First-principles data

Pd-Ni-Au-In compound PdNiAuIn2 [P3m1], (11-20) face, film thickness 4.3 Å / r2SCAN meta-GGA (remark: doubtful) / density of states within about 0.2 eV of the Fermi level: 0.580 states/eV per atom
1T-TiTe2, zinc substitutional on titanium, substitution level 1/9 / r2SCAN+D3(BJ)+SOC / density of states within about 0.4 eV of the Fermi level: 0.442 states/eV per atom
Ti2AlC MAX phase [P6_3/mmc], gold substitutional on aluminum, substitution level 1/8 / DFT-LDA / density of states within about 0.4 eV of the Fermi level: 0.509 states/eV per atom
Ga3AlP2As2 [Cmm2], neutral phosphorus on the gallium site (site 2 of 2), 32-atom supercell / HSE06 hybrid DFT / theoretical widest gap near the Fermi level: 0.596 eV / theoretical gap between filled and empty levels: 0.495 eV
β-Ge3N4, nickel substitutional on germanium, substitution level 1/18 / r2SCAN meta-GGA / lattice constant a: 8.054 Å / lattice constant c: 3.083 Å / mean distance from the doped site to its 4 nearest neighbours: 1.863 Å / change in volume per atom: 0.448 %
CsIO3 [Pmn2_1], (110) face, film thickness 15.0 Å / HSE06 hybrid DFT / theoretical smallest direct gap: 4.696 eV [measured: bulk CsIO3 (R3m): band gap 4.2 eV (powder)]
Ta-Au compound Ta3Au2 [I4/mmm], (001) face, film thickness 7.6 Å / WC (remark: doubtful: it includes the strain energy of another functional's geometry) / surface energy: 2.09 J/m²
LaMnNP [P4/nmm], Hf substituting for La, 1 in 8 / PBEsol+DMFT / largest lasting moment of a d shell in the paramagnet: 1.131 μB / largest instantaneous moment of a d shell: 2.143 μB
Ti2MoP2 [P4/mbm] / DFT (PBEsol) / volume: 13.8 Å³ per atom
NiAs-type IrSn [P6_3/mmc], zirconium substitutional on tin, with 6.25% zirconium / r2SCAN+SOC / density of states within about 0.4 eV of the Fermi level: 0.473 states/eV per atom
Ir-Ni compound IrNi5 [P-62m], (10-10) face, film thickness 3.8 Å / HSE03 (remark: doubtful) / work function: 4.33 eV
Hf-Nb-Fe compound Hf5NbFe4 [P4/mmm] / r2SCAN meta-GGA / formation energy: -0.07 eV per atom